Simulation summary

According to HSE, cubic Th2Mg2C3 (I2_13, no. 199) has a calculated minimum vertical gap between the valence and conduction bands of 0.93 eV and a calculated E_gap with SO coupling of 0.50 eV. According to r²SCANh, KBa3CuTe4 (R3m) has a calculated minimum vertical gap between the valence and conduction bands of 1.76 eV, a calculated E_gap with SO coupling of 1.57 eV, a theoretical density of 4.80 g cm⁻³ and an E_hull (compound itself excluded from the hull) of 52 meV atom⁻¹. At the HSE level, orthorhombic MgZn2TeSe2 (Cmc2_1, no. 36) shows a calculated minimum vertical gap between the valence and conduction bands of 2.82 eV and a calculated E_gap with SO coupling of 2.62 eV. At the HSE level, YOI (P4/nmm) shows a calculated minimum vertical gap between the valence and conduction bands of 4.81 eV. At the HSE level, orthorhombic NaCdInI2Br2 (Pnma, no. 62) shows a calculated minimum vertical gap between the valence and conduction bands of 2.92 eV and a calculated E_gap with SO coupling of 2.85 eV. At the HSE level, monoclinic Mg3WN4 (Pm, no. 6) shows a calculated minimum vertical gap between the valence and conduction bands of 4.30 eV. According to HSE, Na3AlTe3 (Cmce) has a calculated minimum vertical gap between the valence and conduction bands of 3.21 eV and a calculated E_gap with SO coupling of 3.00 eV. According to HSE, Cs2Pb2O3 (P-1) has a calculated minimum vertical gap between the valence and conduction bands of 3.18 eV, a calculated E_gap with SO coupling of 3.08 eV, a theoretical density of 4.97 g cm⁻³ and an E_hull (compound itself excluded from the hull) of 39 meV atom⁻¹. According to HSE, La2Mo3O12 (C2/c) has a calculated minimum vertical gap between the valence and conduction bands of 5.26 eV, a theoretical density of 4.82 g cm⁻³ and an E_hull (compound itself excluded from the hull) of 21 meV atom⁻¹. Experimentally, it has a band gap of 3.6 eV (crystalline La2Mo3O12 with isolated MoO4 tetrahedra, powder, diffuse reflectance) and a density of 4.77 g/cm³ (289 K). According to HSE, monoclinic CsKLi4Se2S (C2/m, no. 12) has a calculated minimum vertical gap between the valence and conduction bands of 3.32 eV, a calculated E_gap with SO coupling of 3.18 eV, a theoretical density of 3.08 g cm⁻³ and an E_hull (compound itself excluded from the hull) of 42 meV atom⁻¹. At the r²SCAN+U level, cubic MgMo2O4 (Fd-3m, no. 227) shows a calculated minimum vertical gap between the valence and conduction bands of 3.36 eV and a calculated E_gap with SO coupling of 3.19 eV. According to HSE, monoclinic Ba4IrO7 (Pc, no. 7) has a calculated minimum vertical gap between the valence and conduction bands of 2.01 eV.